Computed values

[PBE] trigonal InAlN2 (space group P3m1, trigonal), (11-20)-oriented surface, t_film = 5.0 Å: ionization potential = 5.09 eV
[r2SCAN] monoclinic LiTaO3 (space group C2/m, monoclinic) (remark: doubtful: it includes the strain energy of another functional's geometry): energy of formation = -2.86 eV per atom [experiment: LiTaO3 (rhombohedral, R3c): formation enthalpy -1416 kJ/mol (powder, 298 K, oxide melt solution calorimetry with thermochemical cycle)]
[PBE] ScInAl2N4 (space group I-4), Sn substituting for In, 1 in 4: substitution energy = 1.37 eV
[PBEsol] B1 CsCl: lattice constant a = 6.900 Å, density = 3.404 g/cm³, mean distance to the nearest neighbour = 3.450 Å, mean distance from Cs to its 6 nearest neighbours = 3.450 Å [experiment: a = 7.02 Å (β, rock salt, near transition point, 445 C), density 3.23 g/cm³ (halite type, high-temperature phase)]
[PBEsol] PbFCl-type BaHCl, neutral V_H, 24-atom supercell, elemental reference states: defect formation energy = 1.25 eV
[LDA] Co4HfZrSi4 (space group Cmmm): theoretical band gap = 0.00 eV
[PBEsol] tetragonal BaRuNiAs2 (space group I-4m2, tetragonal): density of states within about 0.4 eV of the Fermi level = 0.722 states/eV per atom
[MS2] trigonal WMoSe3Te (space group P3m1, trigonal): theoretical widest gap near the Fermi level = 0.728 eV, theoretical gap between filled and empty levels = 0.728 eV
[PBEsol] tetragonal MoGeSi (space group I4mm, tetragonal): energy of formation = -0.40 eV per atom
[PBE] hexagonal V3Ta2NbC6 (space group P-6, hexagonal): density of states within about 0.4 eV of the Fermi level = 0.512 states/eV per atom
[PBE] cubic Al (space group Fm-3m, cubic), neutral V_Al, 27-atom supercell (remark: doubtful): density of states within about 0.4 eV of the Fermi level = 0.371 states/eV per atom
[PBE] WS2, neutral W-on-S antisite in a sheet, 36-atom cell, S-rich: defect formation energy = 9.18 eV